CsCu₂I₃ (No. 63) by MS2 => volume 35 Å³ per atom [observed: volume = 35.30 Å³/atom (diffraction)]
α-MoSi₂ by HSEsol => volume 13 Å³ per atom [observed: volume = 13.42 Å³/atom (diffraction)]
Ti₂Ga (No. 194) by RPBE => volume 17 Å³ per atom [observed: volume = 16.15 Å³/atom (diffraction)]
AlB2-type VB₂ by r2SCANh => volume 8 Å³ per atom [observed: volume = 7.82 Å³/atom (diffraction)]
zinc-blende AlAs (F-43m) by HSE06 => volume 23 Å³ per atom [observed: volume = 22.67 Å³/atom (diffraction)]
B33 ZrPd by PET-OMATPES (a learned potential that was trained on r2SCAN), at its own relaxed structure and not DFT's => volume 19 Å³ per atom
SbF₃ (No. 40) by AM05 => volume 18 Å³ per atom [observed: volume = 16.76 Å³/atom (diffraction)]
GaBr3 (P21/c) by PET-MAD (a learned potential that was trained on r2SCAN), at its own relaxed structure and not DFT's => volume 34 Å³ per atom [observed: volume = 32.76 Å³/atom (diffraction)]
Th3P4-type La₃S₄ by LAK => volume 25 Å³ per atom [observed: volume = 23.52 Å³/atom (diffraction)]
CdI2-type TiTe₂ by revTPSS => volume 26 Å³ per atom [observed: volume = 26.76 Å³/atom (diffraction)]
ScNi₂ (No. 227) by vdW-DF-cx => volume 13 Å³ per atom [observed: volume = 13.84 Å³/atom (diffraction)]
KAg₂SbS₄ (No. 121) by r2SCAN-L => volume 25 Å³ per atom [observed: volume = 25.01 Å³/atom (diffraction)]
AuSe (No. 12) by B3LYP (remark: it relaxed far from the starting structure) => volume 61 Å³ per atom [observed: volume = 23.02 Å³/atom (diffraction)]
fluorite UO₂ by PBE+D3 => volume 13 Å³ per atom [observed: volume = 13.63 Å³/atom (diffraction)]
CsCl-type YCu by PET-OMat (a learned potential that was trained on PBE), at its own relaxed structure and not DFT's => volume 21 Å³ per atom
delafossite CuInO₂ by SCAN => volume 14 Å³ per atom [observed: volume = 13.60 Å³/atom (diffraction)]
B2 YRh by MACE-MPA-0 (a learned potential that was trained on PBE), at its own relaxed structure and not DFT's => volume 20 Å³ per atom [observed: volume = 19.77 Å³/atom (diffraction)]
CsCuZrS3 (Cmcm) by r2SCAN+rVV10 => volume 24 Å³ per atom
HgCdSBr (No. 65) by LAK => volume 30 Å³ per atom
Cu₄O₃ (No. 141) by PBE0 => volume 12 Å³ per atom [observed: volume = 12.09 Å³/atom (diffraction)]
Lu₅In₃ (No. 193) by HSE06+D3 => volume 26 Å³ per atom
ScSI (No. 59) by r2SCAN => volume 31 Å³ per atom
CdI2-type MgI₂ (No. 164) by optB88-vdW => volume 35 Å³ per atom [observed: volume = 34.18 Å³/atom (150 K, diffraction)]
AlH3 (R-3c) by r2SCAN => volume 8 Å³ per atom [observed: AlH3 (Pnnm): volume = 9.52 Å³/atom (293 K, diffraction)]
β-CdP₂ by r2SCAN+rVV10 => volume 23 Å³ per atom [observed: volume = 23.04 Å³/atom (diffraction)]
rock-salt TiN (Fm-3m) by PET-OMATPES (a learned potential that was trained on r2SCAN), at its own relaxed structure and not DFT's => volume 10 Å³ per atom [observed: volume = 9.49 Å³/atom (diffraction)]
fluorite TbO2 (Fm-3m), 4f electrons in the valence by HSEsol => volume 12 Å³ per atom [observed: volume = 11.81 Å³/atom (diffraction)]
Rb(H₂SeO₃)(HSeO₃) (No. 19) by vdW-DF-cx => volume 14 Å³ per atom [observed: volume = 13.74 Å³/atom (diffraction)]
Pt (No. 225) by BEEF-vdW => volume 16 Å³ per atom [observed: volume = 15.09 Å³/atom (diffraction)]
KAg₁₁V₄O₁₆ (No. 61) by r2SCAN+D3 => volume 14 Å³ per atom
titanite-type CaSi₂O₅ by RPBE => volume 11 Å³ per atom [observed: volume = 10.00 Å³/atom (diffraction)]
C15 GdRh₂ by vdW-DF2 => volume 20 Å³ per atom